We ran optB86b-vdW on AuIBr (space group P-1) and found that its magnetic moment per atom is 0.00 Bohr magnetons per atom.
Experiment gives CGd2 (anti-CdCl2-type layered rhombohedral, R-3m) a saturation moment per atom of 5.2 μB (single crystal, 2 K, vibrating sample magnetometry). When cubic CGd₂ (space group Fd3̄m) is calculated with r²SCAN, the magnetic moment per atom is 5.31 Bohr magnetons per atom.
When orthorhombic Br₂HW (space group Cmcm) is calculated with r2SCAN+U+rVV10, the magnetic moment per atom is 0.00 Bohr magnetons per atom.
When NaRuB2O6 (space group P21) is calculated with r²SCAN, the magnetic moment per atom is 0.00 Bohr magnetons per atom.
When rhombohedral B₂HfMnO₆ (space group R3̄) is calculated with GGA-PBE, the magnetic moment per atom is 0.00 Bohr magnetons per atom.
We ran r²SCAN on CuCr3O8 (space group C2/m) and found that its magnetic moment per atom is 0.00 Bohr magnetons per atom.
We ran r2SCAN+rVV10 on rhombohedral Ni₃O₈Sr₂ (space group R3̄m) and found that its magnetic moment per atom is 0.00 Bohr magnetons per atom.
When Cs2NaAlP2 (space group Ibam) is calculated with r²SCAN, the magnetic moment per atom is 0.00 Bohr magnetons per atom.